{"compound": "MnCaH3", "space_group": "Pm-3m, no. 221", "method": "DFT-r2SCAN", "site magnetic moment (max.) [μB]": 2.77, "saturation magnetisation μ_0M_s [T]": 0.79, "Fermi-level spin polarization magnitude [%]": 73, "energy change from FM to the most stable non-FM ordering [meV per magnetic atom]": 44}
{"compound": "rhombohedral lanthanum nickel manganese oxide", "experimental value": "La2NiMnO6 (cation-ordered double perovskite, P21/c): saturation moment per atom 0.45 μB (powder, 5 K, magnetometry); La2NiMnO6 (double perovskite): ordered moment 3 μB (ceramic, for Mn, neutron diffraction)", "method": "r2SCAN+U", "site magnetic moment (max.) [μB]": 2.73, "saturation magnetisation μ_0M_s [T]": 0.50, "energy change from FM to the most stable non-FM ordering [meV per magnetic atom]": 25}
{"compound": "Heusler MnNi2Si", "method": "DFT-r2SCAN", "site magnetic moment (max.) [μB]": 3.58, "saturation magnetisation μ_0M_s [T]": 1.10, "Fermi-level spin polarization magnitude [%]": 23, "energy change from FM to the most stable non-FM ordering [meV per magnetic atom]": 71.7}
{"compound": "Pd4Eu3Si4", "space_group": "Immm, no. 71", "method": "DFT-r2SCAN", "site magnetic moment (max.) [μB]": 6.74, "saturation magnetisation μ_0M_s [T]": 0.00, "Fermi-level spin polarization magnitude [%]": 0.0, "energy change from FM to the most stable non-FM ordering [meV per magnetic atom]": -4}
{"compound": "CrKBr3", "space_group": "C2/c, no. 15", "method": "DFT-r2SCAN", "site magnetic moment (max.) [μB]": 3.52, "saturation magnetisation μ_0M_s [T]": 0.00, "energy change from FM to the most stable non-FM ordering [meV per magnetic atom]": -22}
{"compound": "AcCeF6", "space_group": "P2_1/m, no. 11", "method": "r2SCAN+rVV10", "remark": "the magnetic order is undecided", "site magnetic moment (max.) [μB]": 0.95, "saturation magnetisation μ_0M_s [T]": 0.10, "energy change from FM to the most stable non-FM ordering [meV per magnetic atom]": 0.0}
{"compound": "MnCaNaO4", "space_group": "Fdd2, no. 43", "method": "r2SCAN+U", "remark": "the magnetic order is undecided", "site magnetic moment (max.) [μB]": 1.56, "saturation magnetisation μ_0M_s [T]": 0.24, "energy change from FM to the most stable non-FM ordering [meV per magnetic atom]": 0.0}
{"compound": "Gd2Si2Te", "space_group": "R-3m", "method": "DFT-r2SCAN", "site magnetic moment (max.) [μB]": 7.08, "saturation magnetisation μ_0M_s [T]": 0.00, "Fermi-level spin polarization magnitude [%]": 0.0, "energy change from FM to the most stable non-FM ordering [meV per magnetic atom]": -24}
{"compound": "silver chromium diselenide", "space_group": "Fd-3m, no. 227", "experimental value": "AgCrSe2 (R3m): ordered moment 2.7 μB (for Cr, neutron diffraction); AgCrSe2 (hexagonal delafossite-type, polar R3m): saturation moment per atom 0.7 μB (single crystal, in a saturating field, pulsed-field magnetization)", "method": "DFT-PBE", "site magnetic moment (max.) [μB]": 2.96, "saturation magnetisation μ_0M_s [T]": 0.44, "Fermi-level spin polarization magnitude [%]": 95, "energy change from FM to the most stable non-FM ordering [meV per magnetic atom]": 15}
{"compound": "sodium hyperoxide", "space_group": "Pnnm, no. 58", "method": "DFT-HSE06", "site magnetic moment (max.) [μB]": 0.30, "saturation magnetisation μ_0M_s [T]": 0.00, "energy change from FM to the most stable non-FM ordering [meV per magnetic atom]": -6}
{"compound": "ZnMnNaSb2", "space_group": "P3m1, no. 156", "method": "DFT-r2SCAN", "site magnetic moment (max.) [μB]": 4.08, "saturation magnetisation μ_0M_s [T]": 0.36, "Fermi-level spin polarization magnitude [%]": 62, "energy change from FM to the most stable non-FM ordering [meV per magnetic atom]": 12}
{"compound": "CoFe3Sc2O8", "space_group": "Imm2", "method": "r2SCAN+U", "site magnetic moment (max.) [μB]": 3.98, "saturation magnetisation μ_0M_s [T]": 0.22, "energy change from FM to the most stable non-FM ordering [meV per magnetic atom]": -75}